Calculated properties

[MACE-MPA-0 (machine-learned potential)] Ti2Co3NiSiGe3 in No. 1, uniaxial [100] strain of -2%: volume per atom = 13.7 Å^3/atom
[r2SCAN+D3(BJ)] VW3S4Se4 in Imm2: D(E) averaged from about 0.4 eV below to about 0.4 eV above EF = 0.274 states/eV per atom
[DFT-PBEsol] alpha-ditantalum carbide in No. 164 (remark: doubtful: two programs disagree under PBEsol): reflectivity at 589 nm = 47.44 %, extinction coefficient at 589 nm = 2.550, extinction coefficient at 193 nm = 2.053
[DFT-r2SCAN] MgTiO3 (magnesium titanium trioxide) in No. 87: volume per atom = 13.5 Å^3/atom [lab value: MgTiO3 (R-3): volume = 10.25 Å³/atom (diffraction)]
[AM05] ZrCoGe (zirconium cobalt germanide) in No. 62: computed VBM–CBM gap = 0.00 eV
[EAM (force field)] Pt3CuNiAl3 in I4mm, +1% biaxial strain in the (100) plane: volume per atom = 14.4 Å^3/atom
[MACE-MPA-0 (machine-learned potential)] Cs2NaSmCl6 in Fm-3m: volume per atom = 33.4 Å^3/atom
[DFT-PBEsol] TaNi7 in P-6m2 (remark: without LO-TO splitting): highest-frequency Γ mode without LO–TO splitting = 294 1/cm
[rVV10] CH3N3O2Se in No. 2, +0.8% (010) biaxial strain: volume per atom = 11.9 Å^3/atom
[DFT-r2SCAN] intermetallic ZrRhGa in No. 189: formation energy from the elements = -0.90 eV atom⁻¹
[rVV10] C4H5N3O5 in No. 2 (remark: doubtful): hole effective mass mh* harmonically averaged over directions = 3.525 m_e
[PET-OMAD-S (machine-learned potential)] LaYSbBi in No. 160: Hill-averaged shear modulus GH = 19.83 GPa, VRH-averaged elastic modulus E = 52.82 GPa, elastic stiffness constant C11 = 77.16 GPa, elastic stiffness constant C12 = 32.19 GPa, elastic stiffness constant C13 = 45.77 GPa, elastic stiffness constant C33 = 69.05 GPa